Computed values

- cubic CdKF3: SevenNet-0 (machine-learned potential) arithmetic mean of the Voigt and Reuss shear moduli 19.88 GPa, E_Hill 53.05 GPa, elastic stiffness c11 102.3 GPa, elastic stiffness c12 28.97 GPa, elastic stiffness c44 12.87 GPa, Poisson's ratio (Voigt–Reuss–Hill average) 0.334
- Cd6SSe2Te3 (P3m1, no. 156): PET-OMat-S (machine-learned potential) arithmetic mean of the Voigt and Reuss shear moduli 14.13 GPa, E_Hill 37.90 GPa, elastic stiffness c11 61.97 GPa, elastic stiffness c12 29.41 GPa, elastic stiffness c13 26.52 GPa, elastic stiffness c33 68.19 GPa
- L12 FePt3 (Pm-3m, no. 221): MACE-MPA-0 (machine-learned potential) (remark: not the ground state) arithmetic mean of the Voigt and Reuss shear moduli 99.54 GPa, E_Hill 263.4 GPa, elastic stiffness c11 346.9 GPa, elastic stiffness c12 198.1 GPa, elastic stiffness c44 121.0 GPa, Poisson's ratio (Voigt–Reuss–Hill average) 0.323
- TaAu3S2Te2 (Cmm2, no. 35): MACE-MPA-0 (machine-learned potential) arithmetic mean of the Voigt and Reuss shear moduli 9.65 GPa, E_Hill 24.91 GPa, Poisson's ratio (Voigt–Reuss–Hill average) 0.291, polycrystalline longitudinal sound velocity 2.027 km s⁻¹, transverse wave speed c_T in a polycrystalline solid 1.101 km s⁻¹, Debye temperature derived from elastic moduli 119.8 K
- Cu3Au-type Zn3Ti: MACE-MPA-0 (machine-learned potential) arithmetic mean of the Voigt and Reuss shear moduli 62.51 GPa, E_Hill 159.3 GPa, elastic stiffness c11 167.4 GPa, elastic stiffness c12 92.54 GPa, elastic stiffness c44 88.12 GPa, Poisson's ratio (Voigt–Reuss–Hill average) 0.274
- Fe3LaSi2 (P6/mmm, no. 191): SevenNet-l3i5 (machine-learned potential) arithmetic mean of the Voigt and Reuss shear moduli 45.08 GPa, E_Hill 121.8 GPa, elastic stiffness c11 204.6 GPa, elastic stiffness c12 124.7 GPa, elastic stiffness c13 109.4 GPa, elastic stiffness c33 152.5 GPa
- Pb2CGe (P-4m2): PET-OMAD-S (machine-learned potential) arithmetic mean of the Voigt and Reuss shear moduli 19.50 GPa, E_Hill 52.57 GPa, elastic stiffness c11 85.10 GPa, elastic stiffness c12 39.49 GPa, elastic stiffness c13 48.46 GPa, elastic stiffness c33 76.49 GPa
- InBN2 (P-4m2, no. 115): DFT (PBEsol) arithmetic mean of the Voigt and Reuss shear moduli 113.6 GPa, E_Hill 290.6 GPa, elastic stiffness c11 397.6 GPa, elastic stiffness c12 73.51 GPa, elastic stiffness c13 155.1 GPa
- InBNAs (R3m): PET-OMat-S (machine-learned potential) arithmetic mean of the Voigt and Reuss shear moduli 50.45 GPa, E_Hill 131.2 GPa, elastic stiffness c11 202.7 GPa, elastic stiffness c12 63.95 GPa, elastic stiffness c13 50.89 GPa, elastic stiffness c33 251.6 GPa
- MnTe (I-4m2, no. 119): CHGNet 0.3.0 (machine-learned potential) (remark: doubtful) arithmetic mean of the Voigt and Reuss shear moduli 6.83 GPa, E_Hill 19.12 GPa, Poisson's ratio (Voigt–Reuss–Hill average) 0.400, polycrystalline longitudinal sound velocity 2.965 km s⁻¹, transverse wave speed c_T in a polycrystalline solid 1.213 km s⁻¹, Debye temperature derived from elastic moduli 127.9 K; vs expt.: MnTe (F-43m): Young's modulus = 34 GPa (film, nanoindentation on the); MnTe (hexagonal, P63/mmc): longitudinal speed of sound = 3.32 km/s (306 K, in 40 kOe magnetic field), transverse speed of sound = 1.83 km/s (81 K, in 40 kOe magnetic field), Debye temperature = 160 K
- MgPbCl2Br2 (Cm): PET-OMat-S+D3(BJ) (machine-learned potential) arithmetic mean of the Voigt and Reuss shear moduli 9.76 GPa, E_Hill 24.88 GPa
- InSc6N7 (C2/m, no. 12): SevenNet-0 (machine-learned potential) arithmetic mean of the Voigt and Reuss shear moduli 99.73 GPa, E_Hill 254.4 GPa
- zinc-blende SiGe: GFN1-xTB (tight binding) arithmetic mean of the Voigt and Reuss shear moduli 39.03 GPa, E_Hill 100.0 GPa, relative energy vs. the P3m1 polymorph 1.26 meV per atom, Poisson's ratio (Voigt–Reuss–Hill average) 0.281, estimated Vickers hardness (empirical correlation) 5.894 GPa
- ScTi3C4 (Cmmm): MACE-MPA-0 (machine-learned potential) arithmetic mean of the Voigt and Reuss shear moduli 159.3 GPa, E_Hill 384.7 GPa
- zinc-blende GaP: MACE-MPA-0 (machine-learned potential) arithmetic mean of the Voigt and Reuss shear moduli 41.22 GPa, E_Hill 105.6 GPa, elastic stiffness c11 120.6 GPa, elastic stiffness c12 59.99 GPa, elastic stiffness c44 50.64 GPa, Poisson's ratio (Voigt–Reuss–Hill average) 0.281; vs expt.: shear modulus = 56.5 GPa, Young's modulus = 140 GPa, C11 = 140 GPa, C12 = 62.5 GPa (cubic, single crystal), C44 = 70.3 GPa (quoted from Yogurtcu et al. 1981), Poisson's ratio = 0.31 (single crystal)
- La2Au2GeSn (P3m1, no. 156): PET-MAD-S 1.6 (machine-learned potential) arithmetic mean of the Voigt and Reuss shear moduli 30.71 GPa, E_Hill 79.94 GPa, elastic stiffness c11 124.3 GPa, elastic stiffness c12 59.53 GPa, elastic stiffness c13 48.16 GPa, elastic stiffness c33 72.53 GPa
- diamond cubic Si (Fd-3m): PET-MAD-S 1.6 (machine-learned potential) arithmetic mean of the Voigt and Reuss shear moduli 56.01 GPa, E_Hill 138.2 GPa, elastic stiffness c11 141.3 GPa, elastic stiffness c12 59.34 GPa, elastic stiffness c44 69.03 GPa, Poisson's ratio (Voigt–Reuss–Hill average) 0.234; vs expt.: shear modulus = 64 GPa (300 K), Young's modulus = 160 GPa (298 K), C11 = 165.7 GPa (diamond cubic, single crystal, 300 K, picosecond acoustics phonon imaging), C12 = 64 GPa (cubic, single crystal, 298 K), C44 = 79.6 GPa (diamond, single crystal, pure), Poisson's ratio = 0.27 (diamond, single crystal, 300 K)
- LiRuCd2 (Fm-3m): PET-OMAD-S (machine-learned potential) arithmetic mean of the Voigt and Reuss shear moduli 34.96 GPa, E_Hill 94.14 GPa, elastic stiffness c11 118.8 GPa, elastic stiffness c12 93.60 GPa, elastic stiffness c44 67.11 GPa, Poisson's ratio (Voigt–Reuss–Hill average) 0.346
- In4PAsSb2 (Cm, no. 8): PET-OMAD-S (machine-learned potential) arithmetic mean of the Voigt and Reuss shear moduli 21.73 GPa, E_Hill 56.71 GPa, Poisson's ratio (Voigt–Reuss–Hill average) 0.305, estimated Vickers hardness (empirical correlation) 3.281 GPa, polycrystalline longitudinal sound velocity 3.746 km s⁻¹, transverse wave speed c_T in a polycrystalline solid 1.985 km s⁻¹
- Ge3N4 (I-43d, no. 220): DFT (r2SCAN) arithmetic mean of the Voigt and Reuss shear moduli 112.0 GPa, E_Hill 284.5 GPa, elastic stiffness c11 291.5 GPa, elastic stiffness c12 163.9 GPa, elastic stiffness c44 163.2 GPa; vs expt.: Ge3N4 (γ, spinel, Fd-3m): shear modulus = 141 GPa (nanoindentation)
- Ni3Ti (Pm-3m, no. 221), lattice parameters set to TiPt3 values: EAM (force field) arithmetic mean of the Voigt and Reuss shear moduli 19.17 GPa, E_Hill 52.45 GPa, elastic stiffness c11 78.19 GPa, elastic stiffness c12 60.24 GPa, elastic stiffness c44 31.68 GPa, Poisson's ratio (Voigt–Reuss–Hill average) 0.368
- GaCa3 (Fm-3m, no. 225): SevenNet-l3i5 (machine-learned potential) arithmetic mean of the Voigt and Reuss shear moduli 3.35 GPa, E_Hill 9.64 GPa, elastic stiffness c11 27.11 GPa, elastic stiffness c12 25.07 GPa, elastic stiffness c44 7.00 GPa, Poisson's ratio (Voigt–Reuss–Hill average) 0.438
- KBi2 (Fd-3m): MACE-MPA-0 (machine-learned potential) arithmetic mean of the Voigt and Reuss shear moduli 8.27 GPa, E_Hill 22.41 GPa, elastic stiffness c11 35.96 GPa, elastic stiffness c12 20.69 GPa, elastic stiffness c44 8.72 GPa, Poisson's ratio (Voigt–Reuss–Hill average) 0.355
- ZB GaAs: DFT (PBE) arithmetic mean of the Voigt and Reuss shear moduli 40.52 GPa, E_Hill 99.55 GPa, elastic stiffness c11 99.54 GPa, elastic stiffness c12 41.93 GPa, elastic stiffness c44 50.92 GPa; vs expt.: shear modulus = 46.6 GPa, Young's modulus = 119 GPa (single crystal), C11 = 119 GPa (cubic, 298 K), C12 = 53 GPa, C44 = 60 GPa (cubic)